Ca2FeO3Cl (P4/nmm): theory against experiment

Lattice constant c
- calculated, r2SCAN+D3(BJ): 13.55 Å
- calculated, PBE+D3(BJ): 13.66 Å
- calculated, r²SCAN: 13.71 Å
- measured: 13.673 Å
- measured: 13.65 Å (diffraction)

Band gap
- calculated, PBE+D3(BJ): 0.00 eV
- calculated, PBEsol: 0.00 eV
- calculated, r2SCAN+U+rVV10: 2.81 eV
- calculated, r2SCAN+rVV10: 0.00 eV
- calculated, SCAN: 0.00 eV
- calculated, optB88-vdW: 0.00 eV
- calculated, r2SCAN+D3(BJ): 0.00 eV
- calculated, LDA: 0.00 eV
- calculated, r2SCAN+U: 2.82 eV
- calculated, PBE: 1.02 eV
- calculated, HSE06: 3.87 eV
- calculated, rev-vdW-DF2: 0.00 eV
- calculated, r²SCAN: 1.91 eV
- measured: 2.19 eV (optical gap, from a direct-gap Tauc fit, at an unstated temperature, by optical absorption)

Néel temperature
- calculated, r²SCAN: 410 K
- measured: 360 K (roughly, by Mössbauer spectroscopy, on a powder)